Calculated properties

We ran r²SCAN on Cu5Ni3 (P4mm, No. 99) (uniaxial [110] strain of -1%) and found that its lattice constant a is 3.508 Å, its lattice constant c is 7.147 Å, its density is 9.323 g/cm³, its mean distance to the nearest neighbour is 2.465 Å, its shortest distance from Ni to its first shell of neighbours is 2.460 Å and its longest distance from Ni to its first shell of neighbours is 2.521 Å.

We ran HSE on scheelite-type LuVO4 (I41/a) and found that its lattice constant a is 4.982 Å, its lattice constant c is 11.07 Å, its density is 7.005 g/cm³, its mean distance to the nearest neighbour is 1.815 Å, its shortest distance from Lu to its first shell of neighbours is 2.320 Å and its longest distance from Lu to its first shell of neighbours is 2.358 Å. In the lab, LuVO4 (zircon type, I41/amd) shows a density of 6.23 g/cm³.

When La3Ni2S6 (I4/mmm) (-2.4% biaxial strain in the (001) plane) is calculated with r²SCAN, the lattice constant a is 4.527 Å, the lattice constant c is 22.80 Å, the density is 5.164 g/cm³, the mean distance to the nearest neighbour is 2.529 Å, the shortest distance from Ni to its first shell of neighbours is 2.295 Å and the longest distance from Ni to its first shell of neighbours is 2.295 Å.

When Mn7Ni (Pmmm, No. 47) (under biaxial strain of +4.5% in the (001) plane) is calculated with GGA-PBEsol (remark: doubtful), the lattice constant a is 2.583 Å, the lattice constant b is 5.162 Å, the lattice constant c is 6.626 Å, the density is 8.331 g/cm³, the mean distance to the nearest neighbour is 2.456 Å and the shortest distance from Ni to its first shell of neighbours is 2.476 Å.

When TiSe2 (titanium(IV) selenide) (P63mc, No. 186) (at 3 GPa) is calculated with r2SCAN+D3(BJ), the lattice constant a is 3.489 Å, the lattice constant c is 11.77 Å, the density is 5.506 g/cm³, the mean distance to the nearest neighbour is 2.526 Å, the shortest distance from Se to its first shell of neighbours is 2.523 Å and the longest distance from Se to its first shell of neighbours is 2.532 Å. Measurements on TiSe2 (hexagonal, P-3m1) at ambient pressure find a density of 5.26 g/cm³.

We ran r²SCAN on Bi4Cs3RbSn4 (Cm, No. 8) (uniaxial [001] strain of -4.5%) and found that its lattice constant a is 29.54 Å, its lattice constant b is 4.707 Å, its lattice constant c is 7.603 Å, its density is 5.832 g/cm³, its mean distance to the nearest neighbour is 3.259 Å and its shortest distance from Rb to its first shell of neighbours is 3.803 Å.

When Ta2W3 (R-3m, No. 166) (uniaxial [0001] strain of -3%) is calculated with r²SCAN, the lattice constant a is 4.596 Å, the lattice constant c is 13.51 Å, the density is 18.41 g/cm³, the mean distance to the nearest neighbour is 2.691 Å, the shortest distance from Ta to its first shell of neighbours is 2.700 Å and the longest distance from Ta to its first shell of neighbours is 2.814 Å.

When Fe2TeSeS2 (Pm) (at 12 GPa) is calculated with r²SCAN, the lattice constant a is 4.671 Å, the lattice constant b is 3.475 Å, the lattice constant c is 5.597 Å, the density is 7.008 g/cm³, the mean distance to the nearest neighbour is 2.259 Å and the shortest distance from Se to its first shell of neighbours is 2.276 Å.

We ran r²SCAN on Cr2HfN5Ti2 (R3m, No. 160) (under biaxial strain of -3.6% in the (10-10) plane) and found that its lattice constant a is 3.068 Å, its lattice constant c is 34.98 Å, its density is 8.078 g/cm³, its mean distance to the nearest neighbour is 2.063 Å, its shortest distance from Cr to its first shell of neighbours is 2.021 Å and its longest distance from Cr to its first shell of neighbours is 2.124 Å.

When C6H10N2O4 (Ibam) (at 1.5 GPa) is calculated with r2SCAN+D3(BJ), the lattice constant a is 8.189 Å, the lattice constant b is 12.14 Å, the lattice constant c is 6.564 Å, the density is 1.773 g/cm³, the mean distance to the nearest neighbour is 1.125 Å and the shortest distance from H to its first shell of neighbours is 1.032 Å. Experiment gives C6H10N2O4 (Ibam) a = 8.251, b = 12.409, c = 7.026 Å (293 K, diffraction, on the paper's own axes).

We ran r²SCAN on Ge2SeSnTe2 (P-3m1, No. 164) (under biaxial strain of +3% in the (11-20) plane) and found that its lattice constant a is 4.305 Å, its lattice constant c is 10.71 Å, its density is 5.920 g/cm³, its mean distance to the nearest neighbour is 2.965 Å, its shortest distance from Te to its first shell of neighbours is 3.020 Å and its longest distance from Te to its first shell of neighbours is 3.219 Å.

When AgNi2Sn (Ama2, No. 40) is calculated with r²SCAN, the lattice constant a is 4.406 Å, the lattice constant b is 9.724 Å, the lattice constant c is 5.424 Å, the density is 9.829 g/cm³, the mean distance to the nearest neighbour is 2.600 Å and the shortest distance from Sn to its first shell of neighbours is 2.594 Å.

We ran GGA-PBEsol on CoFePt5 (R3m, No. 160) (uniaxial [0001] strain of +1.5%) and found that its lattice constant a is 2.704 Å, its lattice constant c is 47.05 Å, its density is 18.23 g/cm³, its mean distance to the nearest neighbour is 2.626 Å, its shortest distance from Co to its first shell of neighbours is 2.591 Å and its longest distance from Co to its first shell of neighbours is 2.704 Å.

We ran GGA-PBEsol on Al5Mn3 (Cmmm, No. 65) (under biaxial strain of -1.5% in the (001) plane) and found that its lattice constant a is 7.418 Å, its lattice constant b is 7.460 Å, its lattice constant c is 3.810 Å, its density is 4.721 g/cm³, its mean distance to the nearest neighbour is 2.578 Å and its shortest distance from Mn to its first shell of neighbours is 2.542 Å.

We ran r²SCAN on RuIr6Ni (P4/mmm) and found that its lattice constant a is 3.799 Å, its lattice constant c is 7.609 Å, its density is 19.86 g/cm³ and its mean distance to the nearest neighbour is 2.686 Å.

When S9Sb8 (R-3m, No. 166) is calculated with r2SCAN+D3(BJ), the lattice constant a is 3.926 Å, the lattice constant c is 96.11 Å, the density is 4.902 g/cm³ and the mean distance to the nearest neighbour is 2.724 Å.

When F5GeK2NaO (I4mm, No. 107) (under biaxial strain of +1.5% in the (110) plane) is calculated with HSE, the lattice constant a is 5.845 Å, the lattice constant c is 8.559 Å, the density is 3.236 g/cm³, the mean distance to the nearest neighbour is 2.085 Å, the shortest distance from K to its first shell of neighbours is 2.914 Å and the longest distance from K to its first shell of neighbours is 3.050 Å.

We ran r2SCAN+rVV10 on AlBNSb (P3m1, No. 156) (at 6 GPa) and found that its lattice constant a is 3.184 Å, its lattice constant c is 19.00 Å, its density is 5.183 g/cm³, its mean distance to the nearest neighbour is 1.966 Å, its shortest distance from B to its first shell of neighbours is 1.463 Å and its longest distance from B to its first shell of neighbours is 2.152 Å.

When AgPt8 (I4/mmm, No. 139) is calculated with r²SCAN, the lattice constant a is 10.17 Å, the lattice constant c is 2.721 Å, the density is 19.68 g/cm³ and the mean distance to the nearest neighbour is 2.721 Å.

When C2Cr3MoNb (Cm, No. 8) (uniaxial [001] strain of +1%) is calculated with r²SCAN, the lattice constant a is 8.519 Å, the lattice constant b is 2.913 Å, the lattice constant c is 6.702 Å, the density is 8.135 g/cm³, the mean distance to the nearest neighbour is 2.125 Å and the shortest distance from Cr to its first shell of neighbours is 2.029 Å.

When MoW3Te8 (Imm2) (-2% biaxial strain in the (010) plane) is calculated with r2SCAN+rVV10, the lattice constant a is 3.475 Å, the lattice constant b is 28.75 Å, the lattice constant c is 6.019 Å, the density is 9.211 g/cm³, the mean distance to the nearest neighbour is 2.713 Å and the shortest distance from W to its first shell of neighbours is 2.712 Å.

When Hg5S7Sn2 (C2/m, No. 12) (at 2 GPa) is calculated with r²SCAN, the lattice constant a is 12.43 Å, the lattice constant b is 5.480 Å, the lattice constant c is 8.798 Å, the density is 8.193 g/cm³, the mean distance to the nearest neighbour is 2.732 Å and the mean distance from the Hg site to its 6 nearest neighbours is 2.779 Å.

When anticotunnite lithia is calculated with HSE, the lattice constant a is 5.045 Å, the lattice constant b is 3.085 Å, the lattice constant c is 5.811 Å, the density is 2.194 g/cm³, the mean distance to the nearest neighbour is 1.938 Å and the shortest distance from Li to its first shell of neighbours is 1.937 Å. As measured, Li2O (Fm-3m) has a density of 2010 kg/m³, or 2.01 g/cm³ (298 K, theoretical density).

We ran r²SCAN on La2NiPtO6 (P21/c) (no spin) and found that its lattice constant a is 5.596 Å, its lattice constant b is 5.658 Å, its lattice constant c is 9.573 Å, its density is 8.474 g/cm³ and its mean distance to the nearest neighbour is 2.074 Å. When La2NiPtO6 (P21/c) is measured, a = 5.574, b = 5.63 Å (X-ray powder Rietveld, on the paper's own axes).